{"formula": "β-GaSe", "sg": "P63/mmc", "case": "+0.75% uniaxial strain along [1-100]", "xc": "CAM-B3LYP", "computed lowest direct bandgap [eV]": 4.279, "expt.": "unstrained GaSe (P63/mmc): smallest direct gap = 1.97 eV (powder, diffuse reflectance)"}
{"formula": "AlGaSc2N4", "sg": "P2/m", "case": "-1% axial strain in the [100] direction", "xc": "PBEsol on HSE06 bands with spin–orbit coupling", "μ_n (directional avg., T = 300 K) [cm²/(V s)]": 353.2, "electron mobility parallel to the applied stress at room temperature [cm²/(V s)]": 261.9, "average electron mobility perpendicular to the stress at room temperature [cm²/(V s)]": 398.9, "orientation-averaged mobility of holes at room temperature [cm²/(V s)]": 177.0, "hole mobility parallel to the applied stress at room temperature [cm²/(V s)]": 354.7, "average hole mobility perpendicular to the stress at room temperature [cm²/(V s)]": 88.19}
{"formula": "AuPd3Pt8", "sg": "C2/m", "xc": "DFT (PBEsol)", "incompressibility [GPa]": 256}
{"formula": "NbW4MoC6", "sg": "P-6m2", "xc": "DFT (PBEsol)", "near-Fermi-level density of states (DOS, window half-width ≈ 0.4 eV) [states/eV per atom]": 0.273, "modulus of rigidity (Hill average) [GPa]": 253.7, "E_VRH [GPa]": 622.4, "C11 [GPa]": 665.8, "C12 [GPa]": 237.3, "C13 [GPa]": 175.6}